First-principles data

Q: What does r2SCAN give for SrBi2O6 [No. 162]?
A: The cell length a is 5.585 Å, the cell parameter along the c axis is 5.368 Å, the ρ is 6.888 g cm⁻³ and the average nearest-neighbor distance is 2.168 Å.
When it is measured, a = 5.541, c = 5.34 Å (diffraction).

Task: estimate the GAM result for Au6InSn [No. 187] (remark: doubtful: it relaxed to a cell whose proportions differ from the given one's by over 8%).
Answer: D(E) averaged from about 0.2 eV below to about 0.2 eV above EF 0.317 states/eV per atom

Q: What does HSE06 give for Na3In3SeS5 [No. 157] (at a pressure of 1 GPa)?
A: The cell length a is 6.590 Å, the cell parameter along the c axis is 6.783 Å, the ρ is 4.249 g cm⁻³, the average nearest-neighbor distance is 2.685 Å, the smallest first-neighbour distance of sodium is 2.851 Å and the largest Na–ligand distance in the first coordination shell is 2.938 Å.

Q: What does r2SCAN give for ZnCd5Te6 [No. 146]?
A: The enthalpy of formation is -0.6 eV atom⁻¹.

Task: estimate the SOGGA result for SbSO [No. 139].
Answer: D(E) averaged from about 0.4 eV below to about 0.4 eV above EF 0.117 states/eV per atom

Q: What does PBEsol give for magnesium nitride [No. 194] ((0001) in-plane biaxial strain of -0.75%)?
A: The V/N is 12 Å3/atom.

Task: estimate the r2SCAN+rVV10 result for PdTeIBr [P21/m] (remark: doubtful: it includes the strain energy of another functional's geometry).
Answer: PdTeI2–PdTeBr2 mixing energy (P21/m endmembers as reference) 2.893 meV atom⁻¹

Task: estimate the LDA result for Pb4CdSe5 [No. 87].
Answer: V/N 26 Å3/atom

Q: What does PET-MAD-S 1.6 (machine-learned potential) give for SnSi6C [P3m1] (at 10 GPa) (remark: without LO-TO splitting)?
A: The highest phonon wavenumber at q = 0 (without LO–TO splitting) is 673 cm-1.

Q: What does rVV10 give for SnGe5P6 [No. 8]?
A: The V/N is 23 Å3/atom.

Q: What does LDA give for CoZn2Al6 [No. 189]?
A: The V/N is 14 Å3/atom.

Task: estimate the LDA result for HfTaZn [No. 46].
Answer: V/N 17 Å3/atom